Simulation summary

Crystal & Symmetry & Case & Method & Remark & Result & experimental value \\
\hline
rutile (TiO2) & - & +3.6% [110]/[001] shear strain & PBEsol & - & mean distance to the nearest neighbour 1.939 Å; shortest distance from Ti to its first shell of neighbours 1.931 Å; longest distance from Ti to its first shell of neighbours 1.980 Å & - \\
α-BeCl2 & Ibam & +2% biaxial strain in the (100) plane, other dimensions held & HSE06 & - & calculated smallest direct gap 8.126 eV & - \\
Fe2CoPt & Amm2, orthorhombic & uniaxial [001] strain of +1.5% & r2SCAN & - & magnetic moment 2.1 μB per atom & - \\
zinc-blende CdS & F-43m, cubic & external pressure of 8 GPa & LDA & - & volume 22 Å³ per atom & CdS (F-43m) at ambient pressure: volume = 24.81 Å³/atom (diffraction) \\
TiSiC2 & P63mc, hexagonal & - & MACE-MPA-0 (machine-learned potential) & without LO-TO splitting & highest zone-center phonon 625 cm⁻¹ & - \\
BaSrNb4O12 & P2/m, monoclinic & - & RPBE & - & hole mass (harmonic mean over directions) 1.226 m_e & - \\
Ta3Nb5N8 & P3m1 & -0.8% biaxial strain in the (0001) plane & MACE-MPA-0 (machine-learned potential) & - & volume 11 Å³ per atom & - \\
Ti2NbVN4 & Pmmm, orthorhombic & -2% (001) biaxial strain & PBEsol & doubtful & energy relative to the unstrained cell 14.71 meV/atom & - \\
B2 CoFe & Pm-3m, cubic & -1% (001) biaxial strain & MEAM (force field) & - & energy relative to the unstrained cell 1.036 meV/atom; mean in-plane stress, positive in tension -1.377 GPa & - \\
MnGeS2 & C2/m, monoclinic & - & PBE & - & largest spin moment on one atom 4.199 μB & - \\
Se & Pm-3m, cubic & +1.2% (001) biaxial strain & LDA & - & density of states within about 0.2 eV of the Fermi level 0.487 states/eV per atom; mean Fermi velocity 15.91 10⁵ m/s & - \\
Sc2Ge2Se5 & P-3m1 & - & rev-vdW-DF2 & - & volume 23 Å³ per atom & - \\
MgSnO3 & R-3, rhombohedral & constrained to the MgTiO3 lattice & PBE & without LO-TO splitting & highest zone-center phonon 693 cm⁻¹ & - \\
Pd & - & under biaxial strain of -3% in the (110) plane, other dimensions fixed & PET-OMAD-S (machine-learned potential) & - & energy relative to the unstrained cell 39.41 meV/atom; mean in-plane stress, positive in tension -15.54 GPa & - \\
ScPb2NbO6 & Pmm2 & - & mBJ & doubtful & hole mass (harmonic mean over directions) 0.706 m_e & - \\
PtPdSe4 & P21/c, monoclinic & uniaxial [001] strain of +0.8% & PBEsol & - & energy relative to the unstrained cell 0.734 meV/atom; uniaxial stress, positive in tension 1.396 GPa & - \\
chalcopyrite LiInS2 & - & - & PBE & - & volume 23 Å³ per atom & LiInS2 (Pna21): volume = 22.43 Å³/atom (diffraction) \\
AgMgHBr2 & Pmmm & - & LDA & - & calculated band gap 2.0 eV & - \\
WMo4As4P & Cm, monoclinic & - & LDA & - & volume 15 Å³ per atom & - \\
Co3Cu & P-6m2, hexagonal & - & PET-OMat-S (machine-learned potential) & - & lowest optical phonon at the zone centre (negative if imaginary) 87.98 cm⁻¹ & - \\
monoclinic CoGe & C2/m, monoclinic & +1.5% (001) biaxial strain & PBE & - & lattice constant a 11.91 Å; lattice constant b 3.818 Å; lattice constant c 4.890 Å; density 7.973 g/cm³; mean distance to the nearest neighbour 2.413 Å; shortest distance from Ge to its first shell of neighbours 2.401 Å & CoGe (C2/m): a = 11.65, b = 3.807, c = 4.945 Å (on the paper's own axes); unstrained CoGe (Ni3Sn4 type, C2/m): density = 8.24 g/cm³ (pycnometric) \\
Hf4SSeTe6 & - & sheet & PBE & - & calculated band gap 0.0 eV & - \\
MgZnNF & P-6m2, hexagonal & -2% (0001) biaxial strain & SevenNet-0 (machine-learned potential) & without LO-TO splitting & highest zone-center phonon 457 cm⁻¹ & - \\
CsCrP2Se7 & C2, monoclinic & external pressure of 1 GPa & PBE & - & lattice constant a 9.159 Å; lattice constant b 10.11 Å; lattice constant c 7.012 Å; density 4.132 g/cm³; mean distance to the nearest neighbour 2.373 Å; shortest distance from P to its first shell of neighbours 2.200 Å & - \\
GeSe & - & sheet, on the lattice of GeTe & LDA & - & mean distance to the nearest neighbour 2.567 Å; height between the outermost atoms 2.646 Å; mean distance from the Se site to its 3 nearest neighbours 2.577 Å & - \\
PtAgPb & Imma & +2.25% shear strain between [010] and [100] & LDA & - & calculated band gap 0.0 eV & - \\
AlN & - & - & PBE & - & volume 11 Å³ per atom & volume = 10.43 Å³/atom (diffraction) \\
D023 Pd3Tl & - & +1.5% (110) biaxial strain & MS2 & - & volume 16 Å³ per atom & - \\
Sr2SeSO2 & Cc, monoclinic & under biaxial strain of +3% in the (001) plane, other dimensions fixed & PBE+D4 & - & calculated band gap 1.2 eV & - \\
ZrSnSe4 & P-3m1, trigonal & -2% (0001) biaxial strain & r²SCAN+D3(BJ) & - & calculated band gap 0.4 eV & - \\
rock-salt NaI & - & uniaxial [111] strain of -4.5% & r2SCAN & - & hole mass (harmonic mean over directions) 0.782 m_e; energy relative to the unstrained cell 4.616 meV/atom; uniaxial stress, positive in tension -0.910 GPa & - \\
MgGaAlSe4 & I-4, tetragonal & - & PBEsol & - & electron effective mass 0.19 electron masses & - \\